Calculated properties

At the r2SCAN level, Ba₃Hf₂O₇ (I4/mmm, tetragonal) shows a calculated hydrostatic deformation potential of the lowest direct gap (dE_g^dir/dlnV) of -0.47 eV.

According to r2SCAN, a (100) slab of CeRhAl₄Si₂ (P4/mmm, tetragonal) has a surface energy σ of 1.25 J/m2.

At the r²SCANh level, Pb₂Cd₃O₇ (Cmc2₁, orthorhombic) shows a formation energy of -1.10 eV/atom.

According to r²SCAN, on the structure from HSE06, Sr₂Bi₄Ti₅O₁₈ (P1, triclinic) has an ion-clamped dielectric constant from the r2SCAN meta-GGA of 5.68.

According to r2SCAN, the (114) surface of TaMo7 (Immm) has a workfunction of 4.54 eV.

As measured, BaCd2As2 (P-3m1) has a band gap of 0.4 eV (CaAl2Si2-type trigonal, ceramic, four-probe electrical resistivity versus temperature). According to evGW0, CaAl2Si2-type BaCd₂As₂ (P3̄m1, trigonal) has a calculated bandgap energy of 0.98 eV.

According to derived from displacements and Berry phases for the dielectric response (r²SCAN+U), CuAs₂O₆ (C2/m, monoclinic) has a lowest polar phonon frequency of 139 cm-1.

At the r2SCAN level, a (331) slab of MgPt₂ (Fd3̄m, cubic) shows a surface energy σ of 1.38 J/m2.